Simulation summary

According to DFT-HSE06, Ba4TbO(BO3)3 (Cm) (remark: 4f levels left out) has a calculated least direct gap of 5.55 eV.
According to DFT-HSE06, ZnAlSbTe (R3m) has a calculated least direct gap of 2.05 eV and a calculated band gap with spin-orbit coupling of 1.81 eV.
According to DFT-HSE06, CaZn(CO3)2 (R-3) has a calculated least direct gap of 7.12 eV.
Experimentally, NaAsS2 (P21/c) has a band gap of 2.23 eV. According to DFT-HSE06, NaAsS2 (R-3) has a calculated least direct gap of 3.19 eV.
Experimentally, BaBiO3 (orthorhombic) has a density of 7.88 g/cm³. At the DFT-HSE06 level, low-temperature monoclinic BaBiO3 (P21/c) shows a calculated least direct gap of 2.07 eV, a density of 7.97 g/cm³ and an energy above competing phases of -15 meV/atom.
At the DFT-HSE06 level, CuGa2AsTe2 (I-4m2) shows a calculated least direct gap of 0.87 eV.
According to DFT-HSE06, Al10Ge2O19 (Cmc21) has a calculated least direct gap of 4.21 eV and a calculated band gap with spin-orbit coupling of 4.16 eV.
At the HSE06+D3 level, In2GeSe4 (C2/m) shows a calculated least direct gap of 0.82 eV, a calculated band gap with spin-orbit coupling of 0.51 eV, a density of 6.12 g/cm³ and an energy above competing phases of 46 meV/atom.
In experiments on BaTiO3 (P4mm), the band gap is 3.55 eV (polycrystal, optical band gap). In experiments on BaTiO3 (tetragonal, P4mm), the smallest direct gap is 3.13 eV (single crystal, 298 K, from k^2 extrapolation, optical absorption edge). At the DFT-HSE06 level, barium titanium oxide (BaTiO3) (Amm2) shows a calculated least direct gap of 4.21 eV and a calculated band gap with spin-orbit coupling of 3.76 eV.
According to DFT-r2SCAN, In2TeS4 (I4/m) has a calculated least direct gap of 2.09 eV.
According to DFT-HSE06, CaMg2As2 (P-3m1) has a calculated least direct gap of 2.42 eV and a calculated band gap with spin-orbit coupling of 1.84 eV.
At the DFT-HSE06 level, cadmium oxyorthosilicate (Cd3SiO5) (P4/nmm) shows a calculated least direct gap of 2.52 eV and a calculated band gap with spin-orbit coupling of 2.51 eV.
At the DFT-HSE06 level, ZnBeS2 (R3m) shows a calculated least direct gap of 4.48 eV.
At the DFT-r2SCAN level, spinel magnesium gallium oxide (Fd-3m) shows a calculated least direct gap of 4.05 eV.
According to r²SCAN+U, V2WO6 (P42/mnm) has a calculated least direct gap of 0.98 eV and a calculated band gap with spin-orbit coupling of 0.96 eV.
According to DFT-HSE06, Ag3TaSe4 (P-43m) has a calculated least direct gap of 2.95 eV and a calculated band gap with spin-orbit coupling of 2.43 eV.
According to DFT-HSE06, Ti7Sn3O20 (Cmmm) has a calculated least direct gap of 3.30 eV and a calculated band gap with spin-orbit coupling of 3.30 eV.
At the DFT-HSE06 level, Cd2TeCl3 (P21/c) shows a calculated least direct gap of 3.25 eV.
According to DFT-HSE06, Ca2MnTaO6 (P-1) has a calculated least direct gap of 3.06 eV.
At the DFT-HSE06 level, Ge2SiAs3 (C2/m) shows a calculated least direct gap of 1.37 eV and a calculated band gap with spin-orbit coupling of 1.05 eV.
According to DFT-HSE06, Sr6BiAl(BO3)6 (R-3) has a calculated least direct gap of 5.59 eV.
In experiments on Al2Te3 (phase not stated), the band gap is 2.4 eV. In experiments on Al2Te3 (wurtzite, P63mc), the optical gap is 2.2 eV (300 K). At the DFT-HSE06 level, aluminium telluride (Al2Te3) (Cc) shows a calculated least direct gap of 2.26 eV and a calculated band gap with spin-orbit coupling of 1.99 eV.
According to DFT-HSE06, Pb2PtO4 (Pbam) has a calculated least direct gap of 1.09 eV.
At the HSE06+D3 level, CrMo7F48 (Immm) shows a calculated least direct gap of 3.87 eV, a density of 2.75 g/cm³ and an energy above competing phases of 29 meV/atom.